First-principles data

1. B1 scandium nitride: LDA volume 11 Å³ per atom [lab value: volume = 10.94 Å³/atom (diffraction)]